DFT results

monoclinic ScGaAl$_{2}$N$_{4}$ (space group #6) by PBE -> formation energy per atom -1.2 eV/atom
monoclinic HfZrSiGe (space group #6) by r²SCAN+rVV10 (remark: doubtful: it includes the strain energy of another functional's geometry) -> formation energy per atom -0.9 eV/atom
Ag2CoAl (space group Fm-3m) by LDA (remark: doubtful) -> formation energy per atom 0.1 eV/atom
tetragonal Ag$_{2}$CaSiO$_{4}$ (space group #121) by SevenNet-0 (machine-learned potential) -> formation energy per atom -1.8 eV/atom
tetragonal NaBaHfBiO$_{6}$ (space group #131) by SevenNet-0 (machine-learned potential) -> formation energy per atom -2.3 eV/atom
rhombohedral Li$_{2}$TiWO$_{6}$ (space group #146) by RPBE (remark: doubtful: it includes the strain energy of another functional's geometry) -> formation energy per atom -2.4 eV/atom
hexagonal Nb$_{5}$P$_{6}$ (space group #193) by PET-OMat-S (machine-learned potential) -> formation energy per atom -0.7 eV/atom
rhombohedral SnSb$_{7}$ (space group #148) by PBE -> formation energy per atom 0.1 eV/atom
AgSbOSe (space group P3m1) by PBE (remark: doubtful: it includes the strain energy of another functional's geometry) -> formation energy per atom -0.1 eV/atom
cubic YAuCu$_{4}$ (space group #216) by PBEsol (remark: doubtful: it includes the strain energy of another functional's geometry) -> formation energy per atom -0.3 eV/atom
monoclinic Cr$_{2}$WMoN$_{4}$ (space group #8) by PET-OMat-S (machine-learned potential) -> formation energy per atom -0.5 eV/atom
tetragonal NaLaZr$_{2}$O$_{6}$ (space group #123) by r2SCAN -> formation energy per atom -3.5 eV/atom
tetragonal LiLaIn$_{6}$ (space group #123) by PBEsol -> formation energy per atom -0.3 eV/atom
tetragonal HfTiNbN$_{3}$ (space group #107) by LAK (remark: doubtful: it includes the strain energy of another functional's geometry) -> formation energy per atom -1.6 eV/atom
monoclinic LiAsSe$_{2}$ (space group #9) by PET-MAD-S 1.6 (machine-learned potential) -> formation energy per atom -0.6 eV/atom
tetragonal TiNbRu$_{2}$ (space group #123) by LDA (remark: doubtful: it includes the strain energy of another functional's geometry) -> formation energy per atom -0.5 eV/atom
orthorhombic Ga$_{3}$AlP$_{2}$Sb$_{2}$ (space group #38) by MACE-MPA-0 (machine-learned potential) -> formation energy per atom -0.3 eV/atom
orthorhombic YAlSe$_{3}$ (space group #74) by PET-OMat-S+D3(BJ) (machine-learned potential) -> formation energy per atom -1.2 eV/atom
tetragonal K$_{2}$CdF$_{2}$Cl$_{2}$ (space group #139) by PBEsol -> formation energy per atom -2.0 eV/atom
CdMg3S4 (space group P4mm) by rev-vdW-DF2 -> formation energy per atom -0.9 eV/atom
rhombohedral LuAP (space group #161) by SevenNet-0 (machine-learned potential) -> formation energy per atom -3.4 eV/atom
rhombohedral Ga$_{7}$P$_{6}$As (space group #160) by PBE -> formation energy per atom -0.4 eV/atom
rhombohedral Bi$_{2}$Te$_{2}$S (space group #160) by PET-OMat-S (machine-learned potential) (remark: doubtful: it includes the strain energy of another functional's geometry) -> formation energy per atom -0.2 eV/atom
rhombohedral Y$_{2}$Cr$_{5}$Mn (space group #160) by PBE -> formation energy per atom 0.3 eV/atom
In3V3N8 (space group Pm) by PBEsol -> formation energy per atom -0.5 eV/atom
hexagonal ordered Zr$_{0.5}$Ti$_{0.5}$Si (space group #187) by r2SCAN (remark: doubtful: it includes the strain energy of another functional's geometry) -> formation energy per atom -0.7 eV/atom
orthorhombic SnWO$_{5}$ (space group #31) by RPBE -> formation energy per atom -1.6 eV/atom
ScPb2NbO6 (space group Amm2) by RPBE (remark: doubtful: it includes the strain energy of another functional's geometry) -> formation energy per atom -2.2 eV/atom
trigonal CoCuIn$_{3}$ (space group #156) by LDA (remark: doubtful: it includes the strain energy of another functional's geometry) -> formation energy per atom 0.0 eV/atom
cubic lanthanum indate (space group #221) by PBE (remark: doubtful: it includes the strain energy of another functional's geometry) -> formation energy per atom -2.2 eV/atom
rhombohedral BiCu$_{3}$S$_{3}$ (space group #148) by LDA (remark: doubtful: it includes the strain energy of another functional's geometry) -> formation energy per atom -0.3 eV/atom; vs observed: BiCu3S3 (P212121): formation enthalpy -209.9 kJ/mol, or -0.3108 eV/atom (powder, 298 K, EMF with solid electrolyte)
rhombohedral TiMoCN (space group #160) by SevenNet-0 (machine-learned potential) -> formation energy per atom -0.8 eV/atom